According to r2SCAN+D3(BJ), Li-site Ru in ferroelectric lithium tantalate (sublattice concentration 1/8) has a substitution energy of 5.89 eV.
According to DFT (PBEsol), a (001)-oriented monoclinic MgBa2O3 surface in C2/c (6.2 Å thick film) has a surface energy of 0.74 J/m2.
At the HISS level, a (010)-oriented orthorhombic CoNbP surface in Pnma (5.4 Å thick film) (remark: doubtful: it includes the strain energy of another functional's geometry) shows a surface energy of 2.92 J/m2.
At the DFT (PBEsol) level, a (11-20)-oriented hexagonal ZnFrAs surface in P-6m2 (4.2 Å thick film) shows a surface energy of 0.30 J/m2.
At the DFT (r2SCAN) level, Ba3Lu4O9 in R32 shows an energy of formation of -3.52 eV/atom.
According to HISS, a (110)-oriented orthorhombic AgHfSc surface in Pnma (8.5 Å thick film) has a density of states within about 0.2 eV of the Fermi level of 0.552 states/eV per atom.
According to PET-OMat-S (machine-learned potential), a neutral missing In atom in monoclinic In2Ta3Se6 in C2 (33-atom supercell, referenced to the pure elements) has a defect formation energy of -0.26 eV.
At the r2SCAN+D3(BJ) level, a two-dimensional structure of monoclinic VMoTe4 in Cm (number of layers: 1) (remark: doubtful) shows a work function of 4.93 eV.
At the hybrid DFT (HSE06) level, Mg4NiCu2 in R-3m shows a calculated band gap of 0.00 eV.
At the hybrid DFT (HSE06) level, Sb-site Ge (site 3 of 4) in a sheet of In2Sb4Se4Te5 (with 25% germanium) shows a calculated widest gap near the Fermi level of 0.624 eV and a calculated gap between filled and empty levels of 0.000 eV.
According to hybrid DFT (HSE06), the (0001) surface of Mg3Zr4 in P63/m (7.5 Å film) (remark: doubtful: it includes the strain energy of another functional's geometry) has a surface energy of 1.36 J/m2.
According to DFT (r2SCAN), neutral Mo on the Nb site in monoclinic NbMoAs3 in C2/m (30-atom supercell, referenced to the pure elements) has a defect formation energy of 0.52 eV.
At the hybrid DFT (HSE06) level, Y-site In in rhombohedral Y2C3N6 in R-3c (sublattice concentration 1/8) (remark: doubtful: it includes the strain energy of another functional's geometry) shows a substitution energy of 5.25 eV.
At the DFT (LDA) level, trigonal Si2Te3 (silicon telluride) in P-31m shows a density of states within about 0.2 eV of the Fermi level of 0.370 states/eV per atom.
According to r2SCAN+D3(BJ)-ATM, a (100)-oriented tetragonal AlGaPd surface in I4mm (10.0 Å thick film) has a work function of 4.49 eV.
At the DFT (PBEsol) level, orthorhombic Al2Ag3Au8 in Cmmm shows a density of states within about 0.4 eV of the Fermi level of 0.297 states/eV per atom.
According to DFT (r2SCAN), a (110)-oriented monoclinic FeLiSi2O6 surface in C2/c (12.6 Å thick film) (remark: not the ground state) has a net moment of 0.50 μB/atom.
At the hybrid DFT (HSE06) level, a (110)-oriented monoclinic NiPS surface in P21/c (7.7 Å thick film) shows a density of states within about 0.2 eV of the Fermi level of 0.169 states/eV per atom.
At the AM05 level, cubic SnAgSb in F-43m shows a volume of 25.4 Å³/atom.
At the MS-PBEl level, Sc5Sb4Bi in Immm shows a density of states within about 0.4 eV of the Fermi level of 0.185 states/eV per atom.
According to HISS, Ni-site Fe in trirutile nickel tantalate (sublattice concentration 1/4) has a calculated gap between filled and empty levels of 2.941 eV, a net spin moment of the cell of 10 μB and a largest spin moment on one atom of 3.592 μB.
According to DFT (PBEsol), Sn-site Al in monoclinic Bi2SnIn2 in C2/m (with 12.5% aluminum) has a mean distance from the doped site to its 11 nearest neighbours of 3.343 Å.
At the optB86b-vdW level, Mo-site Pb in trigonal Mo2C (dimolybdenum carbide) in P-31m (sublattice concentration 1/18) shows a density of states within about 0.4 eV of the Fermi level of 0.610 states/eV per atom.
According to MS0, tetragonal yttrium dicarbide in I4/mmm (remark: doubtful: it includes the strain energy of another functional's geometry) has an energy of formation of -0.29 eV/atom. When it is measured, the formation enthalpy is -105 kJ/mol, or -0.3628 eV/atom (298 K, solid-state galvanic cell).
According to DFT (PBEsol), a neutral H interstitial in Ti4CrCN4 in R-3m (40-atom cell) has a density of states within about 0.4 eV of the Fermi level of 0.393 states/eV per atom, a spin polarisation near the Fermi level of 1.53 %, a net spin moment of the cell of 7.396 μB and a largest spin moment on one atom of 1.846 μB.
At the PET-OMat-S (machine-learned potential) level, P-site B in tetragonal Co2LaSiP in I4mm (sublattice concentration 1/5) shows a substitution energy of 1.80 eV.
At the hybrid DFT (HSE06) level, Sn-site Sb in tetragonal perovskite TiSnO3 (sublattice concentration 1/8) shows a calculated widest gap near the Fermi level of 1.659 eV, a calculated gap between filled and empty levels of 0.000 eV, a net spin moment of the cell of 0.997 μB and a largest spin moment on one atom of 0.153 μB. Experimentally, undoped TiSnO3 (R-3) has a band gap of 1.82 eV (powder, diffuse reflectance).
According to hybrid DFT (HSE06), Pb2SeTe in R3m has a volume of 33.4 Å³/atom.
At the HISS level, a (11-20)-oriented rhombohedral ordered CdSe0.75Te0.25 surface in R3m (4.4 Å thick film) shows a calculated smallest direct gap of 3.043 eV.
At the DFT (PBEsol) level, Si-site Ga (site 2 of 2) in tetragonal Mn4ZrCaSi4 in P4/mmm (sublattice concentration 1/16) shows a density of states within about 0.4 eV of the Fermi level of 0.630 states/eV per atom, a net spin moment of the cell of 30.15 μB and a largest spin moment on one atom of 2.002 μB.
According to r2SCANh, tetragonal SnMnTl2Te4 in I-42m (remark: not the ground state) has a calculated widest gap near the Fermi level of 1.167 eV, a calculated gap between filled and empty levels of 1.167 eV and a largest spin moment on one atom of 4.609 μB.
At the optB88-vdW level, hexagonal ZnNiLa in P-62m shows a density of states within about 0.4 eV of the Fermi level of 0.682 states/eV per atom.